Computed values

| compound | symmetry | system | experimental value | method | remark | result |
|---|---|---|---|---|---|---|
| cubic CuRh2O4 | - | - | CuRh2O4 (I41/amd): ordered moment 0.56 μB (for Cu, reduced by quantum fluctuations, at 4 K, by neutron diffraction, on a powder) | vdW-DF | - | mean density of states in a window of roughly ±0.4 eV centred on E_F 0.893 states/eV per atom; DOS spin polarization near E_F -15.35 %; highest spin magnetic moment among all atomic sites 0.207 μB |
| Ga4NAs3 | Amm2 | - | - | SCAN+rVV10 | - | mean density of states in a window of roughly ±0.4 eV centred on E_F 0.121 states/eV per atom |
| Ag2In2SiSe6 | Cc | Pb_In (site 1 of 2), 1 in every 8 substituted | - | BLYP | doubtful: the moment doesn't fit the electron count, so bands are partly filled on this k-mesh | cell spin magnetic moment 0.873 μB; highest spin magnetic moment among all atomic sites 0.191 μB |
| Heusler ScCu2Al | - | - | a = 6.199 Å | r²SCAN | - | lattice parameter a 6.165 Å; calculated density 5.641 g/cc; nearest-neighbor distance averaged over all atoms 2.670 Å; closest atom–atom distance 2.670 Å |
| Mg8PdAu2(001) | Immm | d_slab = 6.2 Å | - | PBEsol | doubtful | mean density of states in a window of roughly ±0.2 eV centred on E_F 0.383 states/eV per atom |
| TiRu2Ni3Al4 | P4mm | - | - | MS-B86bl | doubtful: it includes the strain energy of another functional's geometry | heat of formation -0.70 eV/atom |
| ScHfAg(100) | Pnma | d_slab = 9.5 Å | - | HSE06 | - | computed E_gap 0.00 eV |
| In2MnZnF6 | Fm-3m | Al_Zn, 1 in every 4 substituted | - | r²SCAN | - | lattice parameter a 8.339 Å; mean dopant–neighbour distance over the 6 closest atoms 1.839 Å; lattice volume change on a per-atom basis -0.253 % |
| BaSrAl2 | Cmcm | - | - | r²SCAN | - | volume 40.0 Å^3/atom |
| Fe2Rh8Zn2Sn3Pb | I4/mmm | - | - | PBEsol | - | volume 14.9 Å^3/atom |
| Ag2HgSeI2 | Cmc2_1 | - | - | r²SCAN | - | volume 33.1 Å^3/atom |
| In3Al4P2As5 | Cm | - | - | MACE-MPA-0 (machine-learned potential) | - | elastic Debye temperature θ_D 299.2 K |